Q: What does SevenNet-l3i5 (machine-learned potential) give for BaPbTiSnO6 [Aem2]?
A: The transverse wave speed cT in a polycrystalline solid is 2.211 km s⁻¹ and the Debye temperature (elastic) is 292.2 K.

Q: What does HSEsol give for cubic lanthanum aluminum oxide?
A: The calculated band gap Eg is 4.75 eV.
In experiments on LaAlO3 (phase not stated), the band gap is 5.8 eV.

Task: estimate the AM05 result for orthorhombic Mo2ReTaP4 [Pmm2, No. 25].
Answer: average DOS within approximately ±0.2 eV of the Fermi level 0.376 states/eV per atom

Task: estimate the r²SCAN result for trigonal PbSi7C8 [P3m1, No. 156] (5 GPa) (remark: without LO-TO splitting).
Answer: maximum zone-center phonon frequency (no LO-TO splitting) 980 cm^-1

Task: estimate the r²SCAN result for cubic NiHfSi [F-43m, No. 216] (16 GPa).
Answer: calculated direct gap Eg,dir 1.362 eV

Task: estimate the PBEsol result for a sheet of NaSbSeTe (uniaxial Δa/a0 = +2.4%, with a the shortest lattice vector).
Answer: transverse in-plane strain ε_trans -1.188 %

Task: estimate the PBE+U result for stishovite (silicon dioxide).
Answer: calculated band gap Eg 5.04 eV
When it is measured, the optical gap is 8.75 eV (single crystal, 290 K, optical absorption threshold).

Task: estimate the PBE+U result for tetragonal BiNi2Sr5O10 [I4/mmm, No. 139].
Answer: cell length a 5.345 Å and lattice parameter c 18.20 Å